Y₅AuZn₄ in No. 123; DFT (r2SCAN); real part of the dielectric constant at a wavelength of 633 nm: 0.74; absorptive part ε2 of the complex permittivity for 633 nm light: 15
NiPdPtAl in No. 47; DFT (r2SCAN); real part of the dielectric constant at a wavelength of 633 nm: -7.6; absorptive part ε2 of the complex permittivity for 633 nm light: 32
GaPaS₄ in No. 141; DFT (r2SCAN); m*_DOS (electrons): 2.7 m0; 300 K effective density of conduction-band states NC: 1.1e+20 per cm³; energy separation to the next conduction band: 0.19 eV; effective mass of holes: 1.0 m0; hole DOS mass mdh: 1.6 m0; 300 K effective density of valence-band states NV: 5.2e+19 per cm³
Cu3Au-type Mn₃Ge; DFT (r2SCAN); bulk modulus B: 84 GPa; vs experimental value: Mn3Ge (hexagonal, P63/mmc): bulk modulus 66 GPa (resonant ultrasound spectroscopy)
ordered Y₂Te₀.₅Se₂.₅ in No. 12; r²SCAN+rVV10; mean energy of the filled selenium 4p states measured from the valence band edge: -1.90 eV
HfTa₃Co₂ in No. 42; DFT (r2SCAN); elastic stiffness C11: 336 GPa; elastic stiffness C12: 133 GPa; elastic stiffness C13: 140 GPa; elastic stiffness C22: 294 GPa; elastic stiffness C23: 210 GPa; elastic stiffness C33: 297 GPa
La5ScZn6 in Immm; DFT (r2SCAN); reflectance at 450 nm: 60 %; reflectance at 550 nm: 61 %; reflectance at 633 nm: 59 %; reflectance at 650 nm: 58 %
RbCu2H3Se2O10 in C2/m; DFT (r2SCAN); closest H–O contact distance: 0.97 angstrom; closest Se–O contact distance: 1.62 angstrom; closest Cu–O contact distance: 1.93 angstrom; closest Rb–O contact distance: 2.83 angstrom
Sc₅N₄ in No. 166; DFT (r2SCAN); Young's modulus E: 224 GPa; lateral contraction ratio ν: 0.26; ρ: 4.01 g/cm^3; K: 153 GPa; B/G ratio: 1.73; P-wave velocity VP: 8.25 km s⁻¹
Nb₂Rh₂Pd in No. 12; DFT (r2SCAN); reflectance at 450 nm: 59 %; reflectance at 550 nm: 60 %; reflectance at 633 nm: 60 %; reflectance at 650 nm: 60 %
La₆Ga₂Sn in No. 71; DFT (r2SCAN) (remark: metallic, and in good metals electrons carry most of the heat); B/G ratio: 2.60; P-wave velocity VP: 3.00 km s⁻¹; speed of sound (transverse waves): 1.51 km s⁻¹; average sound velocity: 1.70 km s⁻¹; Debye temperature: 158 K; amorphous limit of the lattice thermal conductivity: 0.33 W/m-K
Ba₂GaHP₄O₁₄ in No. 2; DFT (r2SCAN); elastic stiffness C45: -4.5 GPa; elastic stiffness C46: -6.6 GPa; elastic stiffness C56: -14.2 GPa